First-principles data

When BaCl2F2Sr (R-3m, No. 166) is calculated with vdW-DF-C09, the volume is 23.9 Å³ per atom. When Fe3RuSn4 (R3, No. 146) is calculated with TPSS, the density of states within about 0.2 eV of the Fermi level is 0.758 states/eV per atom, the spin polarisation near the Fermi level is -59.04 % and the largest spin moment on one atom is 1.713 μB. When Al4As2Ga3Sb5 (R3m, No. 160) is calculated with PW91, the formation energy is -0.24 eV per atom. We ran DFT-PBE on NbSi6Ta2 (C222, No. 21) (-1.2% uniaxial strain along [010]) and found that its volume is 14.6 Å³ per atom. We ran PET-OMAD-S (machine-learned potential) on CoGePtSi (Pm, No. 6) (+1.5% biaxial strain in the (100) plane) and found that its energy relative to the unstrained cell is 4.785 meV/atom and its mean in-plane stress, positive in tension is 3.653 GPa. When ordered MgS0.25Se0.75 (R3m, No. 160) is calculated with HSEsol, the theoretical smallest direct gap is 3.532 eV. We ran Vashishta (force field) on 4H-CSi and found that its lowest optical phonon at the zone centre (negative if imaginary) is 185.1 cm⁻¹. We ran PBE0 on ScIn2AlO6 (R3) (+2% uniaxial strain along [0001]) and found that its theoretical band gap is 4.95 eV. When Zr2As3NS12 (Pm) is calculated with PET-MAD-S 1.6 (machine-learned potential), the lowest optical phonon at the zone centre (negative if imaginary) is 39.74 cm⁻¹. We ran DFT-PBE on Si2TaZr (Pmmm, No. 47) and found that its volume is 17.0 Å³ per atom. When Te (P3121) (at 4 GPa) is calculated with AM05, the volume is 29.4 Å³ per atom. In the lab, Te (P3121) at ambient pressure shows a volume of 34.00 Å³/atom (diffraction). When Cu3Mn (Pm-3m, No. 221) is calculated with DFT (LDA) (remark: not the ground state), the formation energy is 0.25 eV per atom. We ran DFT-r2SCAN on ordered Hf0.5Zr0.5O2 (P21212, No. 18) and found that its hole mass (harmonic mean over directions) is 2.572 m_e. When C2LaMn8Tb (Amm2, No. 38) is calculated with DFT-PBE, the lattice constant a is 6.921 Å, the lattice constant b is 8.921 Å and the lattice constant c is 5.304 Å. When a two-dimensional structure of GeS is calculated with DFT-PBE, the lattice constant a is 3.636 Å, the mean distance to the nearest neighbour is 2.424 Å, the height between the outermost atoms is 2.568 Å, the shortest distance from S to its first shell of neighbours is 2.424 Å and the longest distance from S to its first shell of neighbours is 2.461 Å. When Co5Ni2SiGe3 (P-6m2) (at 9 GPa) is calculated with DFT-PBEsol, the volume is 11.1 Å³ per atom.